formula & symmetry & system & experiment & functional & result \\
\hline
C5H9NO3S & P1 & - & - & DD-r²SCANH & calculated smallest direct gap 7.794 eV \\
Lu3O4Br & P4/mmm & - & - & DD-PBE0 & calculated smallest direct gap 3.356 eV \\
CaGe2O5 & P-1, triclinic & - & - & HSE & calculated smallest direct gap 4.667 eV \\
theta-aluminium oxide & - & +3.6% uniaxial strain along [100], other dimensions held & unstrained Al2O3 (α (corundum), R-3c): band gap = 9.0 eV (approximate value) & HSE & calculated smallest direct gap 6.517 eV; uniaxial stress σ (positive in tension) 9.961 GPa \\
magnesium metaborate (MgB2O4) & I4/m, tetragonal & - & - & B3LYP & calculated smallest direct gap 6.613 eV \\
silicon diselenide (SiSe2) & P21/c, monoclinic & -1% uniaxial strain along [010] & - & GGA-PBEsol & calculated smallest direct gap 1.996 eV \\
C8H8N18O8 & P-1, triclinic & +1% biaxial strain in the (001) plane & - & PBE0 & calculated smallest direct gap 3.704 eV \\
SnO & Pmn21 & - & SnO (P4/nmm): smallest direct gap = 2.5 eV & HSE06+D3(BJ) & calculated smallest direct gap 2.760 eV \\
K2TiBr4I2 & C2/m, monoclinic & at 1.5 GPa & - & HSE & calculated smallest direct gap 2.271 eV; median energy of optical excitations 6.961 eV \\
rubidium sodium cobalt hydride Rb2NaCoH6 & P-3m1, trigonal & - & - & r²SCAN & calculated smallest direct gap 2.437 eV \\
CsCN & R3m & - & - & HSE & calculated smallest direct gap 7.120 eV; hole effective mass (harmonic mean over directions) 2.237 m_e \\
ordered LiGaS1.5Te0.5 & C2, monoclinic & - & - & DD-RSH-CAM & calculated smallest direct gap 3.957 eV \\
Al2BAs3 & Imm2, orthorhombic & +0.75% shear strain between [001] and [100] & - & GW (G0W0 from r²SCAN) & calculated smallest direct gap 1.830 eV \\
Sn4H8N2S2 & C2/c, monoclinic & - & - & DSH & calculated smallest direct gap 3.743 eV \\
tetragonal copper cadmium germanium selenide & - & +2% biaxial strain in the (001) plane & unstrained Cu2CdGeSe4 (I-42m): band gap = 1.29 eV (300 K) & HSE & calculated smallest direct gap 0.712 eV \\
niobium iridium silicide NbIrSi & F-43m, cubic & - & - & r²SCAN & calculated smallest direct gap 1.256 eV \\
TlNa2Bi & Pmmn & - & - & HSE12s & calculated smallest direct gap 0.618 eV \\
ordered MgHf0.5Zr0.5N2 & P2/m, monoclinic & - & - & r²SCANh & calculated smallest direct gap 2.148 eV \\
LaLiF4 & P4/mmm & - & - & HSE & calculated smallest direct gap 9.107 eV \\
Mg2SnO4 & C2/m & - & - & RS-DDH & calculated smallest direct gap 5.477 eV \\
C20H10Cl8O4 & P-1 & - & - & HSE06+D3(BJ) & calculated smallest direct gap 3.128 eV; hole effective mass (harmonic mean over directions) 2.453 m_e \\
bismuth hafnium oxide Bi12HfO20 & I23, cubic & - & - & HSE & calculated smallest direct gap 3.906 eV \\
cesium lithium gallium fluoride Cs2LiGaF6 & Fm-3m, cubic & - & - & DD-r²SCANH & calculated smallest direct gap 11.38 eV \\
indium gallium aluminum nitride In5GaAlN7 & R3m, rhombohedral & -1.5% uniaxial strain along [0001] & - & HSE03 & calculated smallest direct gap 1.591 eV \\
potassium hexafluoroaluminate (K3AlF6) & I4/m, tetragonal & - & - & M06-SX & calculated smallest direct gap 9.249 eV \\
ordered W0.75Mo0.25O3 & Pmm2, orthorhombic & +0.5% biaxial strain in the (010) plane & - & HSE06@PBE & calculated smallest direct gap 1.994 eV \\
ordered Cd0.25Mg0.75O & R-3m, rhombohedral & - & - & GGA-PBEsol & calculated smallest direct gap 2.352 eV \\
C22H12N2O2S & P-1, triclinic & at 3 GPa & - & HSE06+D3(BJ) & calculated smallest direct gap 1.182 eV \\
SrHOCl & P63mc, hexagonal & - & - & HSE & calculated smallest direct gap 6.554 eV; E − E(C2/m) -5.27 meV atom⁻¹ \\
vanadium molybdenum oxide V2MoO8 & Cmm2, orthorhombic & - & - & HSE & calculated smallest direct gap 2.557 eV \\
Ga2TeSe4 & I4/m, tetragonal & +2% uniaxial strain along [001], other dimensions held & - & GLLB-SC & calculated smallest direct gap 2.864 eV \\
indium aluminum oxide InAlO3 & R3c, rhombohedral & - & - & evGW@r²SCAN & calculated smallest direct gap 4.928 eV \\